First-principles data

| formula | symmetry | system | lab value | functional | remark | result |
|---|---|---|---|---|---|---|
| ordered InP₀.₂₅As₀.₇₅ | Pmm2, no. 25 | +3.6% biaxial (001) strain at constant perpendicular cell length | - | PET-OMat-S (machine-learned potential) | - | total energy per atom referenced to zero strain 23.80 meV per atom; mean in-plane stress (negative in compression) 3.381 GPa |
| PbSnSeTe | Pmm2, no. 25 | - | - | GGA-PBEsol | - | density ρ 7.260 g/cm^3; average nearest-neighbor distance 2.988 angstrom; a-axis length 4.372 angstrom; lattice constant b 6.194 angstrom; length of lattice vector c 4.498 angstrom; average distance from the Pb site to its first coordination shell 3.100 angstrom |
| MnCd | Pm-3m | - | - | RPBE | not the ground state | K_0 63 GPa |
| KHF₂ | I4/mcm, no. 140 | [100] axis strained uniaxially by +0.75% | - | DFT-LDA | - | total energy per atom referenced to zero strain 0.024 meV per atom; tension-positive uniaxial stress 0.352 GPa |
| VW₂HfN₂ | P4mm, no. 99 | under 8 GPa | - | GGA-PBE | - | calculated band gap 0.00 eV |
| VCrO₄ | P4̄2₁m, no. 113 | - | VCrO4 (orthorhombic VCrO4-type (phase III), Cmcm): band gap 2.62 eV (powder, 300 K, optical absorption) | r2SCAN meta-GGA | doubtful: the gap is so narrow that the bands may be crossed or inverted | calculated band gap 0.14 eV |
| Al₈YCa | Cmmm, no. 65 | - | - | GGA-PBE | - | cell volume per atom 20.5 Å3/atom |
| CdNa₆Br₈ | Fm3̄m, no. 225 | at the lattice parameters of Na₆CdCl₈ | - | GGA-PBEsol | - | min. optical phonon freq. at Γ (imag. as negative) 47.90 cm-1; orientationally averaged electronic relative permittivity ε_r,∞ 3.359; directionally averaged long-wavelength refractive index 1.833; optical anisotropy Δn (n_e − n_o) 0.000 |